We ran MACE-MPA-0 (machine-learned potential) on Ba2ZrSnO6 in P4/mmm (+2% uniaxial strain along [110]) and found that its average volume per atom is 15.2 Å^3/atom.

We ran PBE+D3(BJ) on WSeTe in P6₃mc (-0.75% biaxial strain parallel to (0001)) and found that its low-frequency dielectric constant is 15.8.

When InAlAsSb in R3m (at the lattice parameters of GaAlAsSb) is calculated with DFT (PBEsol), the N(EF) is 0.027 states/eV per atom.

We ran PBEsol+U on Pr₂CdTiO₆ in Fm3̄m and found that its magnetic moment per atom is 0.40 μB per atom.

Experimentally, Na3Sb (hexagonal, Na3As type, P63/mmc) has a band gap of 1.1 eV (n-type). We ran HSEsol on Na₃Sb in Fm3̄m (at the lattice parameters of Na₃As) and found that its theoretical lowest direct band-gap energy E_dir is 1.827 eV.

When unstrained SiC (2H (wurtzite), P63mc) is measured, a = 3.08, c = 5.05 Å. When unstrained SiC (2H wurtzite, P63mc) is measured, the density is 3.2 g/cm³ (single crystal, X-ray density, X-ray diffraction). We ran r2SCAN meta-GGA on 2H-SiC in P6₃mc (-0.75% biaxial strain parallel to (0001)) and found that its cell length a is 3.052 angstrom, its lattice parameter c is 5.055 angstrom, its ρ_calc is 3.265 g/cc, its avg. NN distance rNN is 1.872 angstrom, its minimum first-shell coordination distance d_min of C is 1.872 angstrom and its longest C bond length in the first coordination shell is 1.895 angstrom.

We ran rigid-ion Morse (force field) on CaZnO2 in P-4m2 and found that its shear modulus (VRH average) is 12.87 GPa, its VRH-averaged elastic modulus E is 36.76 GPa, its elastic modulus C11 is 149.7 GPa, its elastic modulus C12 is 93.62 GPa, its elastic modulus C13 is 99.64 GPa and its elastic modulus C33 is 85.72 GPa.

We ran DFT-LDA on ZrMo₃Te₈ in Pm and found that its N(E) within ~0.4 eV of EF is 0.543 states/eV per atom.

Experimentally, AlF3 (R-3c) has a bulk modulus of 53.06 GPa (powder, 295 K, diamond-anvil X-ray diffraction). We ran PET-OMat-S+D3(BJ) (machine-learned potential) on rhombohedral AlF₃ and found that its incompressibility is 39 GPa.

We ran r2SCAN meta-GGA on Sb₄As₃I₃ in Cm (uniaxial strain ε = +4.5% along [001]) and found that its theoretical bandgap is 0.00 eV.

When ScTaO4 in P-4m2 is calculated with DFT (PBEsol) (remark: without LO-TO splitting), the highest phonon wavenumber at q = 0 (without LO–TO splitting) is 682 cm^-1.

We ran DFT-LDA on Ni₃Zn in Pm3̄m and found that its average volume per atom is 10.6 Å^3/atom.

When CsCl-type CsBr (P = 2 GPa) is calculated with PBEsol+D3, the electron effective mass m* is 0.48 m₀.

When a two-dimensional structure of PbO is calculated with DFT (PBE), the avg. NN distance rNN is 2.352 angstrom, the separation of the outermost nuclei along the surface normal is 2.396 angstrom, the cell length a is 4.048 angstrom and the average Pb-site bond length (4 nearest neighbors) is 2.352 angstrom.

We ran DFT (PBEsol) on Na₃AgS₂ in Ibam (+1% biaxial strain parallel to (001)) and found that its electron effective mass m* is 0.37 m₀.

We ran GW (G₀W₀@PBE) on GaBP2 in P3m1 (+2% uniaxial strain along [0001]) and found that its theoretical lowest direct band-gap energy E_dir is 1.801 eV.

When HfVN₂ in Pmmm (-1.5% biaxial strain parallel to (001)) is calculated with DFT (PBE), the magnetic moment per atom is 0.00 μB per atom.

When GeTiO4 in Cmmm (on the lattice of GeSiO4) is calculated with DFT (PBEsol), the low-frequency dielectric constant is 27.4.

We ran PBE+D3(BJ) on HfVPtSe₆ in P3m1 (+1% biaxial strain parallel to (112̄0)) and found that its N(E) within ~0.2 eV of EF is 0.325 states/eV per atom, its spin polarisation near the Fermi level is 65.43 %, its largest single-site spin moment (m_max) is 1.359 μ_B, its strain energy Es is 0.898 meV per atom and its half-trace of the in-plane stress tensor (compression negative) is 0.850 GPa.

We ran DFT (PBEsol) on Zr₂PtNiSi₄ in Pm and found that its ρ_calc is 7.672 g/cc, its avg. NN distance rNN is 2.506 angstrom, its cell length a is 5.255 angstrom, its lattice constant b is 3.954 angstrom, its lattice parameter c is 5.715 angstrom and its lattice angle β of the conventional cell is 90.89 deg.

We ran r2SCAN meta-GGA on ordered Sc₀.₅Al₀.₅N in P3m1 and found that its low-frequency dielectric constant is 10.9.

When SrLi4CTe in R3m is calculated with PET-MAD-S 1.6 (machine-learned potential) (remark: without LO-TO splitting), the highest phonon wavenumber at q = 0 (without LO–TO splitting) is 513 cm^-1.

We ran DFT (PBEsol) on ordered Ta₀.₂₅Nb₀.₇₅Se₂ in P2/m and found that its cell length a is 5.741 angstrom, its lattice constant b is 3.401 angstrom, its lattice parameter c is 13.05 angstrom, its ρ_calc is 7.116 g/cc, its avg. NN distance rNN is 2.547 angstrom and its lattice angle β of the conventional cell is 90.02 deg.

In the lab, unstrained InTe (Fm-3m) shows a volume of 29.22 Å³/atom (diffraction). We ran SevenNet-0 (machine-learned potential) on NaCl-type InTe (+0.5% biaxial strain parallel to (001)) and found that its average volume per atom is 31.6 Å^3/atom.